DFT results

compound; space group; case; observed; theory; remark; calculated band-gap energy [eV]
NiAs-type zirconium monotelluride; -; -; -; LAK; -; 0.00
hexagonal NaNbS2; P63/mmc, #194; -1.5% biaxial strain in the (0001) plane; -; HSE06@PBE; -; 1.05
monoclinic BiInS3; P21/m, #11; -; BiInS3 (Pnma): band gap = 1.3 eV (film, 500 nm, optical absorption); AM05; -; 1.24
orthorhombic MoSiO4; Cmmm, #65; -; -; DFT (r2SCAN); doubtful: the gap is so narrow that the bands may be crossed or inverted; 0.13
rhombohedral PbZnS2; R-3m, #166; -; -; r²SCAN+rVV10; -; 0.44
Mg2Cd2I5Cl3; -; atomically thin sheet, +1% biaxial strain in its plane; -; DFT-PBE; -; 2.25
monoclinic Mo2SSe2Te; Cm, #8; -; -; PBE+D3(BJ); -; 0.58
tetragonal BaPbSr2Hf4O12; I4/mmm, #139; at 15 GPa; -; DFT-PBEsol; -; 3.61
trigonal CsRbSnF6; P3m1, #156; +2% biaxial strain in the (10-10) plane; -; PBE0@PBE; -; 8.55
alpha-silicon nitride; -; -1.6% biaxial strain in the (0001) plane; unstrained Si3N4 (P31c): optical gap = 5.6 eV (powder, diffuse reflectance edge); DFT-PBE; -; 4.91
trigonal ordered Al0.75Ga0.25N; P3m1, #156; -; Al0.75Ga0.25N (alloy, P63mc): band gap = 5.2 eV (film, doped, 295 K, photoluminescence); GLLB-SC; -; 4.96
LiBiCl4; -; atomically thin sheet, -0.75% biaxial strain in its plane; -; HSE06@PBE; -; 3.86
monoclinic Cu4In3GaO8; P2/m, #10; +3% uniaxial strain along [100], other dimensions held; -; hybrid DFT (HSE06); -; 1.64
rhombohedral PbSi6C7; R3m, #160; -1.5% biaxial strain in the (0001) plane, other dimensions held; -; DFT-PBEsol; -; 0.00
cubic SrSnO3; Pm-3m; at 2.5 GPa; SrSnO3 (perovskite, Pnma) at ambient pressure: optical gap = 4.06 eV; GW (G₀W₀@PBE); -; 3.30
GeAsSe; -; atomically thin sheet; -; HSE06+D3(BJ); -; 2.80
rhombohedral ordered Sn1.5Ge1.5N4; R-3m, #166; -; -; DFT (LDA); -; 0.24
wurtzite aluminum nitride; -; +3.6% uniaxial strain along [11-20], other dimensions held; unstrained AlN (adamantine, P63mc): band gap = 6.2 eV (300 K); DFT-PBE; -; 3.66
triclinic ordered PbS0.5Se0.5; P-1, #2; P-1 order; PbS0.5Se0.5 (alloy, Fm-3m): band gap = 0.33 eV (300 K); PBEsol0; -; 1.15
orthorhombic germanium monosulfide; -; -; band gap = 1.65 eV; hybrid DFT (HSE06); -; 1.68
trigonal Ge2SbAlSe5; P3m1, #156; -0.8% biaxial strain in the (0001) plane; -; HSE06@PBE; -; 0.51
trigonal ordered AlAs0.5Sb0.5; P3m1, #156; on the lattice of Ga2AsSb; -; DFT-PBEsol; -; 0.42
monoclinic ordered InAs0.75Sb0.25; Cm, #8; +2% biaxial strain in the (001) plane; -; hybrid DFT (HSE06); doubtful: the gap is so narrow that the bands may be crossed or inverted; 0.08
ZnSiN2; P3m1; -; -; DFT-PBE; -; 0.77